Calculated properties

DFT-PBE predicts that Zr₄Co₇Ge₆ (Im3̄m) (uniaxial [110] strain of +1%) has an atomic volume of 14.5 Å³/atom.

DFT (LDA) gives Cu₆ZnGe (P6̄m2) (uniaxial [0001] strain of +2%, laterally clamped) an average DOS within approximately ±0.2 eV of the Fermi level of 0.299 states/eV per atom.

DFT-r2SCAN gives MgZnO₂ (Pmn2₁) (remark: doubtful: it includes the strain energy of another functional's geometry) a heat of formation of -2.30 eV atom⁻¹.

DFT-r2SCAN predicts that YAl2Si2 (P-3m1) (+1.2% uniaxial strain along [1-100]) has an atomic volume of 20.1 Å³/atom. Measurements on unstrained YAl2Si2 (P-3m1) find a volume of 20.06 Å³/atom (diffraction).

DFT (LDA) gives SrHfS₃ (P3m1) a heat of formation of -1.78 eV atom⁻¹.

DFT (LDA) gives LaLuAl₂O₆ (P4/mmm) a bulk modulus of 228 GPa.

DFT-PBEsol predicts that NbMnB4 (Pmmm) has a length of lattice vector a of 3.047 Å, a unit-cell parameter b of 3.165 Å, a c-axis length of 5.207 Å, a mass density of 6.319 g/cm3 and an average nearest-neighbor distance of 1.922 Å.

DFT-r2SCAN gives MgZn₂O₃ (P6₃mc) (at 3 GPa) a ΔV/V of -2.004 %.